When Mo3Pt (P2/m) is calculated with r²SCAN+SOC, the volume is 15.5 Å³/atom. As measured, Mo3Pt (Pm-3n) has a volume of 15.50 Å³/atom (diffraction).
We ran DFT-HSE06 on ordered In<sub>0.5</sub>Al<sub>0.5</sub>Sb (P-4m2, no. 115) (biaxial ε<sub>∥</sub> = -1.6%, (001) plane) and found that its volume is 31.5 Å³/atom.
We ran WC on Li<sub>3</sub>ClI<sub>2</sub> (Imm2, no. 44) (biaxial ε<sub>∥</sub> = -1.5%, (001) plane) and found that its volume is 27.7 Å³/atom.
When the palladium germanide Pd<sub>5</sub>Ge (C2/m, no. 12) is calculated with DFT-r2SCAN, the volume is 14.9 Å³/atom.
We ran DFT-PBEsol on SrRhNiGa<sub>2</sub> intermetallic (I-4m2, no. 119) and found that its volume is 18.1 Å³/atom.
When Al<sub>3</sub>As<sub>2</sub>Sb (P3m1, no. 156) is calculated with DFT-r2SCAN, the volume is 25.0 Å³/atom.
When NbAs2 (C2/m) is calculated with DFT-r2SCAN, the volume is 18.2 Å³/atom. Measurements on it find a volume of 18.01 Å³/atom (295 K, diffraction).
We ran MACE-MPA-0 (machine-learned potential) on Sc<sub>2</sub>TiRh<sub>3</sub> intermetallic (Cmmm, no. 65) and found that its volume is 16.2 Å³/atom.